Al6P5Sb (space group C2, no. 5), neutral antisite P on the Al sublattice (site 2 of 3), simulation box of 36 atoms by DD-r2SCANH → calculated largest Eg near the Fermi energy 1.076 eV, calculated energy of the lowest unoccupied state relative to the highest occupied state 0.789 eV
ordered Mg0.125Cd0.375Hg0.5Te (space group Pmm2, no. 25), neutral interstitial F atom, simulation box of 32 atoms by HSE06 → calculated largest Eg near the Fermi energy 0.691 eV, calculated energy of the lowest unoccupied state relative to the highest occupied state 0.000 eV
karrooite (magnesium dititanate) by DD-r2SCANH → calculated largest Eg near the Fermi energy 5.208 eV, calculated energy of the lowest unoccupied state relative to the highest occupied state 5.208 eV [lab value: band gap = 3.6 eV (298 K)]
γ-tungsten trioxide by HISS → calculated largest Eg near the Fermi energy 3.639 eV, calculated energy of the lowest unoccupied state relative to the highest occupied state 3.639 eV [lab value: band gap = 2.76 eV]
Sc2S3 (scandium(III) sulfide) (space group R-3c, no. 167) by DD-r2SCANH → calculated largest Eg near the Fermi energy 2.761 eV, calculated energy of the lowest unoccupied state relative to the highest occupied state 2.761 eV [lab value: Sc2S3 (Fddd): band gap = 2.53 eV (powder, diffuse reflection spectroscopy)]
Mg2C3 (space group Pnnm) by HISS → calculated largest Eg near the Fermi energy 2.796 eV, calculated energy of the lowest unoccupied state relative to the highest occupied state 2.796 eV
ordered Mg0.5Cd0.25Zn0.25Te (space group I-42m, no. 121), Cd-site In, 1-in-4 replacement by HSE06 (remark: doubtful: the k-mesh, or the interpolation on it, may be too coarse) → calculated largest Eg near the Fermi energy 1.441 eV
ordered Ga0.25Al0.75P (space group Amm2, no. 38) by r2SCANh → calculated largest Eg near the Fermi energy 2.371 eV, calculated energy of the lowest unoccupied state relative to the highest occupied state 2.371 eV
LaTl2P2S7 (space group C2/m), Zn substituting for Tl (3-fold site), 25% Zn by SG4 → calculated largest Eg near the Fermi energy 1.314 eV, calculated energy of the lowest unoccupied state relative to the highest occupied state 0.000 eV
O4WZn2 (space group C2/c, no. 15) by PBEsol → calculated largest Eg near the Fermi energy 1.169 eV, calculated energy of the lowest unoccupied state relative to the highest occupied state 1.169 eV
IrO8S2 (space group C2/m, no. 12), O-site N (site 1 of 3), 1-in-24 replacement by HSE06+D3(BJ) (remark: doubtful) → calculated largest Eg near the Fermi energy 1.758 eV, calculated energy of the lowest unoccupied state relative to the highest occupied state 1.564 eV, net μ_spin per cell 2 μ_B, largest on-site spin moment 0.806 μ_B
GaN (gallium nitride) (space group P42/mnm, no. 136), neutral interstitial Cu atom, simulation box of 32 atoms by HSE06 → calculated largest Eg near the Fermi energy 2.547 eV, calculated energy of the lowest unoccupied state relative to the highest occupied state 0.000 eV [lab value: undoped GaN (hexagonal): band gap = 3.4 eV (298 K, direct, approximate)]
B-tantalum pentoxide (space group C2/c, no. 15), Ta-site Zn, 1-in-12 replacement by PBE0 (remark: doubtful) → calculated largest Eg near the Fermi energy 2.838 eV [lab value: undoped Ta2O5 (phase not stated): band gap = 3.9 eV]
Ba2O5Sc2 (space group P4/mmm, no. 123), Ba-site Sr (8-fold site), 1-in-8 replacement by evGW@r2SCAN → calculated largest Eg near the Fermi energy 3.303 eV, calculated energy of the lowest unoccupied state relative to the highest occupied state 3.303 eV
ClSTl3 (space group C2/m, no. 12), Tl-site Ca (next to 3 S), 1-in-18 replacement by r2SCAN+rVV10 → calculated largest Eg near the Fermi energy 0.545 eV, calculated energy of the lowest unoccupied state relative to the highest occupied state 0.000 eV
AmI2 (americium(II) iodide) (space group P21/c, no. 14), I-site Se (3-fold site), 1-in-16 replacement by PBEsol → calculated largest Eg near the Fermi energy 0.494 eV, calculated energy of the lowest unoccupied state relative to the highest occupied state 0.000 eV
BaCu2Sb2Se6 (space group P-1, no. 2), neutral Se monovacancy (next to 1 Cu and 2 Sb), simulation box of 33 atoms by SCAN0 → calculated largest Eg near the Fermi energy 2.067 eV, calculated energy of the lowest unoccupied state relative to the highest occupied state 2.067 eV
Al4As3In2Sb3 (space group Cm, no. 8), Al-site Ga (site 1 of 4), 12.5% Ga substitution by HSE06 → calculated largest Eg near the Fermi energy 0.957 eV, calculated energy of the lowest unoccupied state relative to the highest occupied state 0.957 eV
ordered Hf0.5Ti0.5GeO4 (space group P2, no. 3), neutral O monovacancy (site 3 of 4), simulation box of 24 atoms by B3LYP → calculated largest Eg near the Fermi energy 3.556 eV, calculated energy of the lowest unoccupied state relative to the highest occupied state 3.556 eV
KP2BiS6 (space group P21) by HISS → calculated largest Eg near the Fermi energy 3.573 eV, calculated energy of the lowest unoccupied state relative to the highest occupied state 3.573 eV [lab value: band gap = 2.3 eV (powder, 295 K, UV-vis diffuse reflectance)]
ordered Rb2Cd0.5Zn0.5Sn (space group C2/m, no. 12) by PBEsol → calculated largest Eg near the Fermi energy 0.277 eV, calculated energy of the lowest unoccupied state relative to the highest occupied state 0.277 eV
Al4In3N7 (space group Imm2, no. 44), N-site P (next to 3 Al and 1 In), 1-in-14 replacement by r2SCAN+D3(BJ) → calculated largest Eg near the Fermi energy 1.070 eV, calculated energy of the lowest unoccupied state relative to the highest occupied state 1.070 eV
ordered Mg0.25Hg0.75Se (space group P-43m, no. 215) by HSE06 → calculated largest Eg near the Fermi energy 0.748 eV, calculated energy of the lowest unoccupied state relative to the highest occupied state 0.748 eV
S4SiSr2 (space group P21/m, no. 11) by r2SCAN+D3(BJ) → calculated largest Eg near the Fermi energy 3.379 eV, calculated energy of the lowest unoccupied state relative to the highest occupied state 3.379 eV [lab value: band gap = 4.35 eV (monoclinic P21/m, powder, diffuse reflectance)]
ordered In0.875Ga0.125P0.625As0.375 (space group P3m1, no. 156) by r2SCAN+rVV10 → calculated largest Eg near the Fermi energy 0.532 eV, calculated energy of the lowest unoccupied state relative to the highest occupied state 0.532 eV
Cu2Rb2S4Ti (space group P42/mcm, no. 132), Cu-site Hg, 1-in-8 replacement by HSE06 → calculated largest Eg near the Fermi energy 1.710 eV, calculated energy of the lowest unoccupied state relative to the highest occupied state 0.000 eV [lab value: undoped Cu2Rb2S4Ti (P42/mcm): band gap = 2.19 eV (optical absorption)]
cubic scandium oxide (space group Ia-3, no. 206), O-site Br, 1-in-24 replacement by DD-RSH-CAM → calculated largest Eg near the Fermi energy 4.216 eV, calculated energy of the lowest unoccupied state relative to the highest occupied state 2.557 eV, net μ_spin per cell 1 μ_B, largest on-site spin moment 0.148 μ_B [lab value: undoped Sc2O3 (Ia-3): band gap = 5.7 eV]
spinel cadmium indate (space group Fd-3m, no. 227), In-site Co, 1-in-8 replacement by HSE06 → calculated largest Eg near the Fermi energy 2.499 eV, calculated energy of the lowest unoccupied state relative to the highest occupied state 2.499 eV
F6SnSr (space group P312, no. 149) by r2SCAN → calculated largest Eg near the Fermi energy 6.598 eV, calculated energy of the lowest unoccupied state relative to the highest occupied state 6.598 eV
Ag3O8PdSc3 (space group C2/m, no. 12), neutral antisite Sc on the Ag sublattice (site 2 of 2), simulation box of 30 atoms by r2SCAN → calculated largest Eg near the Fermi energy 0.400 eV, calculated energy of the lowest unoccupied state relative to the highest occupied state 0.000 eV
ZrTeS4, Br substituting for S (next to 2 Te and 1 Zr) in a sheet, 1 in 48 by PBEsol → calculated largest Eg near the Fermi energy 1.233 eV, calculated energy of the lowest unoccupied state relative to the highest occupied state 0.000 eV
α-rubidium azide (space group I4/mcm, no. 140) by HSE06 → calculated largest Eg near the Fermi energy 5.553 eV, calculated energy of the lowest unoccupied state relative to the highest occupied state 5.553 eV